First-principles data

## orthorhombic RuV<sub>3</sub> (Cmcm, #63)
DFT-PBEsol results
formation energy from the elements: -0.3 eV per atom

## orthorhombic YAsTe (Pnma, #62)
PET-MAD-S 1.6 (machine-learned potential) results
formation energy from the elements: -1.3 eV per atom

## PbCu2O3 (Pmmn)
TM results
remark: doubtful: it includes the strain energy of another functional's geometry
formation energy from the elements: -0.7 eV per atom

## SrNiS3 (P63/mmc)
r2SCAN+rVV10 results
formation energy from the elements: -1.1 eV per atom

## tetragonal ordered Mg<sub>0.5</sub>Cd<sub>0.5</sub>At<sub>2</sub> (I-4, #82), superlattice period 3 + 3
DFT (r2SCAN) results
formation energy from the elements: -1.0 eV per atom

## orthorhombic Pt<sub>3</sub>Pd<sub>3</sub>Ta<sub>2</sub>Mg<sub>4</sub> (Pmma, #51), superlattice period 2 + 2
hybrid DFT (HSE06) results
formation energy from the elements: -0.8 eV per atom

## rhombohedral NiMnPdCo (R-3m, #166), superlattice period 4 + 4
DFT (r2SCAN) results
remark: doubtful
formation energy from the elements: 0.0 eV per atom

## tetragonal CoVGe<sub>2</sub> (P4/nmm, #129)
GAM results
formation energy from the elements: -0.2 eV per atom

## Pd2S (P63/mmc)
DFT (LDA) results
formation energy from the elements: -0.2 eV per atom

## tetragonal ordered Cs<sub>0.5</sub>Na<sub>0.5</sub>ZnAs<sub>0.5</sub>P<sub>0.5</sub> (P4mm, #99), superlattice period 1 + 1
hybrid DFT (HSE06) results
formation energy from the elements: -0.5 eV per atom

## tetragonal ordered Mg<sub>0.5</sub>Cd<sub>0.5</sub>S (I-42d, #122)
PET-OMat-S (machine-learned potential) results
formation energy from the elements: -1.0 eV per atom

## orthorhombic PbLi<sub>2</sub>PH (Cmcm, #63)
hybrid DFT (HSE06) results
remark: doubtful: it includes the strain energy of another functional's geometry
formation energy from the elements: -0.2 eV per atom

## rhombohedral Ag<sub>3</sub>Mg<sub>3</sub>Pt<sub>2</sub> (R-3m, #166), superlattice period 2 + 2
DFT (r2SCAN) results
formation energy from the elements: -0.4 eV per atom

## rhombohedral BiCsTe<sub>2</sub> (R3m, #160)
rMS-RPBEl results
formation energy from the elements: -0.6 eV per atom

## trigonal In<sub>2</sub>Pd<sub>2</sub>ScLa (P-3m1, #164)
rMS-RPBEl results
remark: doubtful: it includes the strain energy of another functional's geometry
formation energy from the elements: -0.8 eV per atom

## tetragonal Pt<sub>8</sub>CeLa (P4/mmm, #123), superlattice period 1 + 1
DFT-PBEsol results
formation energy from the elements: -0.5 eV per atom

## CsRbCd2SbBi (Pma2), 2 + 2 superlattice
PET-OMat-S (machine-learned potential) results
formation energy from the elements: -0.4 eV per atom

## Zn2STe (I-42d)
DFT (r2SCAN) results
formation energy from the elements: -0.7 eV per atom

## ZnCrN2 (P63mc)
PET-OMat-S (machine-learned potential) results
formation energy from the elements: -0.2 eV per atom

## hexagonal Ga<sub>2</sub>Pu (P6/mmm, #191)
DFT (r2SCAN) results
formation energy from the elements: -0.6 eV per atom
experiment: formation enthalpy = -189.9 kJ/mol (solution calorimetry)

## hexagonal AlTe (P6<sub>3</sub>/mmc, #194)
r2SCAN+D3(BJ)-ATM results
formation energy from the elements: -0.2 eV per atom

## monoclinic B<sub>4</sub>SbAsP<sub>2</sub> (Pm, #6), superlattice period 1 + 1
DFT-PBEsol results
formation energy from the elements: -0.1 eV per atom

## hexagonal CdFrAs (P-6m2, #187)
DFT (r2SCAN) results
formation energy from the elements: -0.5 eV per atom

## Fe2InS2 (I4/mmm)
DFT (LDA) results
remark: doubtful: it includes the strain energy of another functional's geometry
formation energy from the elements: -0.6 eV per atom